RaMoF$_{6}$ (R$\bar{3}$m), (11$\bar{2}$0) biaxial strain, ε = -1% by r²SCANh → largest on-site spin moment 1.719 μB
CuAgZnBr4 (P1), P1 order with 67% unlike pairs by LDA (remark: doubtful) → m$_{h}$* (harmonic average over directions) 1.488 mₑ
CuAlSe$_{2}$ (Pmn2$_{1}$) by r2SCAN → formation energy per atom -0.67 eV/atom
FePtSi (P63/mmc) by HSE06 (remark: doubtful) → formation energy per atom -0.48 eV/atom
Sc2Te3 (Fddd) by PBEsol → mean atomic volume 28.6 Å³/atom [observed: volume 29.41 Å³/atom (298 K, diffraction)]
Sc$_{2}$Ag$_{2}$Cu$_{2}$InSn (P$\bar{4}$m2) by vdW-DF3-opt1 → mean atomic volume 17.4 Å³/atom
Fe$_{2}$Pd$_{3}$ (Cmcm), ↑↑↓↓ by r2SCAN → calculated band gap 0.00 eV
V$_{3}$Co$_{4}$Ge$_{2}$Si$_{2}$ (Immm) by HISS → density of states within about 0.4 eV of the Fermi energy 0.365 states/eV per atom
TiPtS$_{2}$Se$_{2}$ (P$\bar{3}$m1), biaxially strained by -2.25% in the (11$\bar{2}$0) plane, cell otherwise fixed by B3LYP → calculated lowest direct band-gap energy E$_{dir}$ 0.591 eV
MoCr$_{5}$AlGa (Pmm2), (001) biaxial strain, ε = +2.4% by LDA → density of states within about 0.2 eV of the Fermi energy 0.658 states/eV per atom
Fe$_{3}$PtPdNi$_{7}$ (Fmmm) by r2SCAN → magnetic moment 1.30 μB/atom
VMo3S7Se (P3m1) by SOGGA → magnetic moment 0.06 μB/atom
CrW$_{3}$C$_{2}$N$_{2}$ (P3m1) by PBEsol (remark: without LO-TO splitting) → highest optical phonon frequency at Γ 733 cm^-1
CuAg$_{2}$PCl$_{6}$ (R3) by rev-vdW-DF2 (remark: doubtful) → m$_{h}$* (harmonic average over directions) 1.218 mₑ
ZnTe (P6$_{4}$22), (10$\bar{1}$0) biaxial strain, ε = -2% by PBEsol → CBM effective mass 0.06 mₑ [observed: unstrained ZnTe (F-43m): electron mass 0.13 m_e]
RbAgF6 (R-3) by HSE06 (remark: doubtful: two programs disagree under PBEsol) → average nearest-neighbor distance ⟨d$_{NN}$⟩ 2.026 Å, average of the 6 shortest interatomic distances from the Ag site 1.881 Å
Gd3Ni6Ge2 (Im-3m) by PBE+U → lattice parameter a 8.897 Å
Zr$_{2}$Si (I4/mmm) by r2SCAN → calculated band gap 0.00 eV [observed: Zr2Si (tetragonal, I4/mcm): band gap 0 eV (metallic, no gap)]
C4H8N2OS (P21/c), at 2 GPa by HSE06+D3(BJ) → calculated band gap 3.98 eV
Hf$_{2}$ZrCo$_{4}$Ge$_{2}$Si$_{2}$ (Immm) by r²SCAN+rVV10 → calculated band gap 0.00 eV
ThSi2-type YSi$_{2}$ (I4$_{1}$/amd), (110) biaxial strain, ε = +1% by vdW-DF3-opt2 → density of states within about 0.2 eV of the Fermi energy 0.369 states/eV per atom, strain energy 2.132 meV/atom, half-trace of the in-plane stress tensor (compression negative) 1.821 GPa
Fe$_{5}$Ni$_{7}$ (Cmmm) by MACE-MPA-0 (machine-learned potential) → mean atomic volume 11.4 Å³/atom
monoclinic wolframite-type CuWO4 (P2/c) by HSE12 (remark: not the ground state) → largest on-site spin moment 0.820 μB [observed: CuWO4 (triclinic cuproscheelite, P-1): ordered moment 0.67 μB (for Cu)]
C$_{10}$H$_{8}$Br$_{2}$Cl$_{2}$P$_{2}$Pt (P$\bar{1}$) by rev-vdW-DF2 (remark: doubtful) → m$_{h}$* (harmonic average over directions) 5.644 mₑ